Simulation summary

Q: What does HSE06+D3(BJ) give for monoclinic C2H2N4O12 (P21/c) (+2.4% biaxial strain parallel to (010))?
A: The computed smallest direct gap is 6.007 eV.

Task: estimate the HSE06 hybrid DFT result for monoclinic Br6HfMg3Se2 (P21/c).
Answer: computed smallest direct gap 2.846 eV

Task: estimate the mBJ result for cubic Cl8Ge3 (F-43c).
Answer: computed smallest direct gap 4.704 eV

Q: What does HSE06 hybrid DFT give for SnO2 (I4/m)?
A: The computed smallest direct gap is 3.793 eV.
Measurements on SnO2 (P42/mnm) find a band gap of 3.5 eV (approximate).

Q: What does HISS give for C6H4N2O4 (P21/c) (at 1.5 GPa)?
A: The computed smallest direct gap is 3.674 eV.

Task: estimate the sX-LDA result for tetragonal francium sodium lithium selenide (Fr2NaLiSe2) (P-4m2) (uniaxial [100] strain of +1.5%).
Answer: computed smallest direct gap 2.246 eV and median energy of the optical transitions 5.735 eV

Task: estimate the HSE06+D3 result for trigonal HfSSe5Sn2 (P3m1) (uniaxial [1-100] strain of +1.5%).
Answer: computed smallest direct gap 1.728 eV, energy relative to the unstrained cell 1.911 meV/atom and uniaxial stress, positive in tension 1.604 GPa

Q: What does HSE06 hybrid DFT give for monoclinic calcium magnesium selenide (CaMg5Se6) (C2/m)?
A: The computed smallest direct gap is 3.407 eV and the hole mass (harmonic mean over directions) is 0.379 m_e.

Task: estimate the DFT (PBEsol) result for Ga2Al3P5 (Cm) (+0.75% uniaxial strain along [100]).
Answer: computed smallest direct gap 1.893 eV

Q: What does PBEsol+D3 give for tetragonal antimony trioxide (P-421c)?
A: The computed smallest direct gap is 2.269 eV.
When Sb2O3 (Pccn) is measured, the band gap is 3.32 eV (powder, UV-Vis diffuse reflectance).

Task: estimate the DD-RSH-CAM result for C4H3P3 (Pc).
Answer: computed smallest direct gap 3.792 eV

Task: estimate the B3PW91 result for triclinic C4H8N3O4As (P1) (in the unit cell of C4H8N3O4P).
Answer: computed smallest direct gap 5.063 eV

Task: estimate the HSE06 hybrid DFT result for PbGeTeO6 (P-6c2).
Answer: computed smallest direct gap 3.931 eV

Q: What does HSE06+D3(BJ) give for trigonal hafnium zirconium tin selenide (Hf2ZrSn2Se10) (P-3m1)?
A: The computed smallest direct gap is 1.723 eV.

Task: estimate the DSH result for Cs2NaYbI6 (Fm-3m) (remark: 4f levels left out).
Answer: computed smallest direct gap 5.614 eV

Task: estimate the B1WC result for rhombohedral AsHSr (R3m) (-1.5% biaxial strain parallel to (0001)).
Answer: computed smallest direct gap 2.403 eV and median energy of the optical transitions 5.354 eV

Q: What does TPSS give for marcasite FeS2 (Pnnm)?
A: The computed smallest direct gap is 1.395 eV.

Task: estimate the WC result for wurtzstannite Cu2GeHgS4.
Answer: computed smallest direct gap 0.233 eV
In experiments on Cu2GeHgS4 (Pmn21), the band gap is 1.6 eV (high-temperature orthorhombic).

Task: estimate the GW (G₀W₀@r2SCAN) result for stannite-type Cu2HgSiTe4 (1 GPa).
Answer: computed smallest direct gap 0.706 eV

Task: estimate the HSE06 hybrid DFT result for MgZnSn2P4O16 (C2/m) (+3% biaxial strain in the (001) plane, other dimensions held).
Answer: computed smallest direct gap 4.599 eV

Task: estimate the HSE06+D3 result for monoclinic Ge2HfSSe5 (Cm).
Answer: computed smallest direct gap 0.967 eV

Task: estimate the HSE06 hybrid DFT result for tetragonal B4Sb5Sc (I-4).
Answer: computed smallest direct gap 1.800 eV and hole mass (harmonic mean over directions) 0.397 m_e

Q: What does HSE06 hybrid DFT give for tetragonal Br4Cl2Cs2Se (I4/mmm)?
A: The computed smallest direct gap is 3.158 eV and the hole mass (harmonic mean over directions) is 1.718 m_e.

Q: What does HSE06+D3 give for n-butane (C4H10) (2 GPa)?
A: The computed smallest direct gap is 8.939 eV.